DFT results

Calculations on HfZr2O6 (P-3m1) with HSE06@PBE yield a calculated energy gap of 5.4 eV. With DFT (LDA), we obtain for Zn3SeTe2 (I-4m2) a directional harmonic mean hole mass ⟨1/m_h*⟩⁻¹ of 0.169 mₑ. Calculations on PbTi2SnO6 (P4/mmm) (at 3 GPa) with PBE+U (remark: doubtful) yield a conduction-band effective mass of 0.71 mₑ. With DFT (LDA), we obtain for AsSb (Cmc21) a K_0 of 44 GPa. Calculations on Ta2WRu9 (P4/mmm) (-1% biaxial strain in the (001) plane) with DFT-PBEsol yield a strain perpendicular to the (001) plane of 0.984 %. With rigid-ion Morse (force field), we obtain for CaZrO3 (I4/mcm) a cell volume per atom of 13 Å³/atom. Measurements on CaZrO3 (Pm-3m) find a volume of 12.99 Å³/atom (diffraction). Calculations on HfSnO4 (P-4m2) (at 15 GPa) with DFT-PBEsol yield an a of 3.496 angstrom, a unit-cell parameter c of 5.130 angstrom, a crystallographic density D_x of 9.563 g/cm³, a mean nearest-neighbour distance of 2.018 angstrom, a shortest O–X distance (X in the first shell) of 2.012 angstrom and a longest O–X distance (X = first-shell neighbor) of 2.025 angstrom. Calculations on Au2Cu (P63/mmc) with PBE+D4 yield a density of states within about 0.2 eV of the Fermi energy of 0.301 states/eV per atom. With DFT-PBE, we obtain for HfSiO4 (Cmmm) a cell volume per atom of 10 Å³/atom. Experiment gives HfSiO4 (I41/amd) a volume of 10.73 Å³/atom (diffraction). Calculations on InSbTe3 (Immm) (at 6 GPa) with SCAN yield a calculated energy gap of 0.0 eV. Calculations on B8 BaO (-0.8% uniaxial strain along [1-100]) with vdW-DF (remark: doubtful) yield a conduction-band effective mass of 0.55 mₑ. As measured, unstrained BaO (phase not stated) has an electron mass of 0.86 m_e (500 to 700 K, polaron, Hall mobility). With optB88-vdW, we obtain for TiSnS3Se (P3m1) a calculated E_g^dir of 0.360 eV.